Nd2O3 (P-3m1), +1.5% biaxial strain in the (0001) plane, other dimensions held
functional: DFT-PBEsol
net magnetic moment: 1.20 μB/atom

ordered ZrS0.5Se0.5Te (P3m1), [1-100] axis strained uniaxially by +1%
functional: PBE+D3(BJ)
calculated band gap: 0.00 eV

ordered Hf0.5Ti0.5 (C2)
functional: DFT-PBE
formation energy: 0.02 eV/atom

rhombohedral GaLaO3 (R-3c), biaxial ε_∥ = +1.2%, (0001) plane
functional: DFT-PBE
lattice constant a: 5.667 Å
lattice constant c: 13.36 Å
density: 6.879 g/cm³
mean distance to the nearest neighbour: 2.101 Å
shortest distance from O to its first shell of neighbours: 2.022 Å
longest distance from O to its first shell of neighbours: 2.022 Å
experiment: unstrained GaLaO3 (high-temperature, LaAlO3 type, R-3c): a = 5.579, c = 13.54 Å (high-temperature phase, hexagonal axes); unstrained GaLaO3 (perovskite, Pnma): density 7.208 g/cm³ (from unit-cell volume)

w-BN (P6_3mc), biaxial ε_∥ = +1%, (0001) plane
functional: DFT-PBE
remark: without LO-TO splitting
highest zone-center phonon frequency: 1102 cm-1
experiment: unstrained BN (hexagonal, AA' stacking, P63/mmc): highest zone-centre phonon 1366 cm⁻¹ (Raman spectroscopy)

VTiBa2S6 (P-3m1), biaxial ε_∥ = +1.5%, (11-20) plane
functional: DFT (LDA)
remark: doubtful
density of states within about 0.2 eV of the Fermi level: 0.342 states/eV per atom

delafossite CoAgO2 (R-3m)
functional: RPBE
volume: 11.4 Å³/atom

Zn2NCl (R3m), +2% equibiaxial strain in (0001), other strain components zero
functional: PBE+D3(BJ)
mean distance to the nearest neighbour: 2.065 Å
shortest distance from Cl to its first shell of neighbours: 2.447 Å
longest distance from Cl to its first shell of neighbours: 2.447 Å

ordered Hf0.25Zr0.25Ti0.5O2 (Pmm2), [001]–[010] shear strain: +4.5%
functional: DFT-PBEsol
mean electron effective mass: 0.74 m_e

ordered NiGe0.125Si0.875 (R3)
functional: vdW-DF-cx
density of states within about 0.4 eV of the Fermi level: 0.370 states/eV per atom

heazlewoodite-type Ni3Se2, biaxial ε_∥ = -1.5%, (0001) plane
functional: DFT-PBEsol
density of states within about 0.2 eV of the Fermi level: 0.395 states/eV per atom
energy relative to the unstrained cell: 6.091 meV/atom
mean in-plane stress, positive in tension: -4.446 GPa

ordered InP0.5Sb0.5 (R3m), [1-100]–[11-20] shear strain: +4.5%
functional: vdW-DF
energy relative to the unstrained cell: 4.389 meV/atom
shear stress: 0.952 GPa